Computed values

r2SCAN+U predicts that CsFe2F5 (cesium iron fluoride) (I4/mmm) has a largest atom-resolved magnetic moment of 3.41 μ_B, a spontaneous magnetization of 0.00 T and a magnetic energy difference ΔE = E_other − E_FM (lowest-energy other order) of -30 meV per magnetic atom.
r²SCAN predicts that lithium manganese(III) oxide (C2) has a largest atom-resolved magnetic moment of 3.21 μ_B, a spontaneous magnetization of 0.00 T and a magnetic energy difference ΔE = E_other − E_FM (lowest-energy other order) of -32 meV per magnetic atom. Measurements on LiMnO2 (Pmmn) find an ordered moment of 3.69 μB (for Mn, at 11 K, by neutron diffraction, on a powder).
r2SCAN+U gives Na3CoCl6 (sodium cobalt chloride) (R-3) a largest atom-resolved magnetic moment of 2.99 μ_B, a spontaneous magnetization of 0.00 T and a magnetic energy difference ΔE = E_other − E_FM (lowest-energy other order) of -1 meV per magnetic atom.
r2SCAN+rVV10 predicts that cobalt monochloride (P63/mmc) has a largest atom-resolved magnetic moment of 1.86 μ_B, a spontaneous magnetization of 0.00 T and a magnetic energy difference ΔE = E_other − E_FM (lowest-energy other order) of -15 meV per magnetic atom.
r²SCAN predicts that Cs2Co2O5 (cesium cobalt oxide) (P63) has a largest atom-resolved magnetic moment of 2.65 μ_B and a spontaneous magnetization of 0.00 T.
r²SCAN gives Ir2FeAl (Fm-3m) a largest atom-resolved magnetic moment of 3.42 μ_B, a spontaneous magnetization of 0.98 T, an abs((N_↑ − N_↓)/(N_↑ + N_↓)) at E_F of 72 % and a magnetic energy difference ΔE = E_other − E_FM (lowest-energy other order) of 30 meV per magnetic atom.
PBE+U predicts that MnUO4 (Cmmm) has a largest atom-resolved magnetic moment of 4.21 μ_B, a spontaneous magnetization of 0.71 T and a magnetic energy difference ΔE = E_other − E_FM (lowest-energy other order) of 1 meV per magnetic atom.
r²SCAN predicts that La2MnGaO6 (lanthanum manganese gallium oxide) (I4/mmm) has a largest atom-resolved magnetic moment of 3.20 μ_B, a spontaneous magnetization of 0.39 T, an abs((N_↑ − N_↓)/(N_↑ + N_↓)) at E_F of 100 % and a magnetic energy difference ΔE = E_other − E_FM (lowest-energy other order) of 13.9 meV per magnetic atom.
r²SCAN gives ScMn6Ge6 (scandium manganese germanide) (P6/mmm) a largest atom-resolved magnetic moment of 2.42 μ_B, a spontaneous magnetization of 0.00 T, an abs((N_↑ − N_↓)/(N_↑ + N_↓)) at E_F of 0.0 % and a magnetic energy difference ΔE = E_other − E_FM (lowest-energy other order) of -15 meV per magnetic atom. Experimentally, it has an ordered moment of 1.94 μB (for Mn, 300 K, neutron powder diffraction).
r²SCAN predicts that K4TiRuO6 (potassium titanium ruthenium oxide) (Amm2) has a largest atom-resolved magnetic moment of 0.93 μ_B, a spontaneous magnetization of 0.00 T and a magnetic energy difference ΔE = E_other − E_FM (lowest-energy other order) of -13 meV per magnetic atom.
r²SCAN predicts that LiCr3O8 (lithium chromium oxide) (R3) (remark: the magnetic order is undecided) has a largest atom-resolved magnetic moment of 2.27 μ_B, a spontaneous magnetization of 0.23 T and a magnetic energy difference ΔE = E_other − E_FM (lowest-energy other order) of 0.0 meV per magnetic atom.
GGA-PBE gives intermetallic Rh2CoGa (Fm-3m) a largest atom-resolved magnetic moment of 2.00 μ_B, a spontaneous magnetization of 0.65 T, an abs((N_↑ − N_↓)/(N_↑ + N_↓)) at E_F of 86 % and a magnetic energy difference ΔE = E_other − E_FM (lowest-energy other order) of 41 meV per magnetic atom.